Formula  Symmetry  System  observed  Theory  Calculated minimum direct band gap [eV]
trigonal Al2AsBi  P3m1  (11-20) slab, t_film = 10.7 Å  -  PBE  0.873
rhombohedral GaAlO3  R-3  (11-20) slab, t_film = 4.9 Å  GaAlO3 (alloy, R-3c): band gap 6.45 eV (film, XPS energy-loss onset)  HSE06@PBE  3.615
tetragonal NaMgAs  P4/nmm  -  -  HSE03  1.514
chalcopyrite AgGaS2  I-42d  (110) surface, 4.1 Å film  bulk AgGaS2 (chalcopyrite, I-42d): band gap 2.55 eV  PBE0@PBE  4.602
tetragonal ordered AlP0.2As0.8  I-4  (100) slab, t_film = 13.4 Å  -  HSE06@PBE  0.959
rhombohedral Bi2Te3  R-3m  two-dimensional (2D) nanosheet, 2 monolayers  bulk Bi2Te3 (R-3m): smallest direct gap 0.18 eV  PBE+D3  0.588
rhombohedral BiSbSTe2  R3m  two-dimensional (2D) nanosheet, 1L nanosheet  -  HSE06@PBE  1.545
hexagonal ZnTe  P63mc  -  ZnTe (P63mc): band gap 2.3 eV (nanostructure, micro-photoluminescence of single nanowires at room temperature)  HSEsol  1.928
monoclinic ordered W0.5Mo0.5O2  Cm  -  -  LDA  1.332
monoclinic ordered Sn0.5Ge0.5S0.5Se0.5  Pm  -  -  rVV10  0.872
trigonal Al6As5P  P31m  (10-10) slab, t_film = 12.0 Å  -  HSE06  2.340
rhombohedral CoAlO3  R-3  (0001) slab, t_film = 17.1 Å  -  PBEsol  0.727
Al5GaSb6  Cm  (010) surface, 19.8 Å film  -  HSE06@PBE  1.582
monoclinic ordered Ga0.5Al0.5P0.75As0.25  Cm  (010) slab, t_film = 3.9 Å  -  PBE  2.124
rhombohedral ordered Ga0.5Al0.5Sb0.75As0.25  R3m  (11-20) slab, t_film = 6.5 Å  -  PBE  0.352
trigonal ordered In0.5Ga0.5P  P3m1  -  In0.5Ga0.5P (alloy, F-43m): band gap 1.9 eV (298 K, direct, disordered, lattice-matched to GaAs, spectroscopic ellipsometry)  HSE06@PBE  1.352
LiF  -  (001) slab, t_film = 4.0 Å  bulk LiF (Fm-3m): band gap 13.7 eV (single crystal, direct)  HSE06@PBE  8.789
monoclinic CuGaAsCl  Cc  (010) slab, t_film = 7.9 Å  -  PBE+D4  1.260
Cd2SeTe  P3m1  (11-20) surface, 4.5 Å film  -  PBE  2.148
β-Cu2HgI4  I-42m  -  Cu2HgI4 (I-42m): band gap 1.96 eV (film, optical measurement)  HSE06  1.700
Si  -  (111) slab, 9.5 Å film with H-terminated surfaces  bulk Si (Fd-3m): smallest direct gap 3.4 eV (300 K)  LDA  1.645
monoclinic ordered PbSn0.5Ge0.5S2  Pm  two-dimensional (2D) nanosheet, 1L nanosheet  -  rev-vdW-DF2  1.250
rutile TiO2  -  (100) slab, t_film = 13.9 Å  bulk TiO2 (rutile, P42/mnm): smallest direct gap 3.2 eV  HSE06  3.671
tetragonal YSc2InN4  I-4m2  (100) slab, t_film = 9.3 Å  -  revTPSS  1.107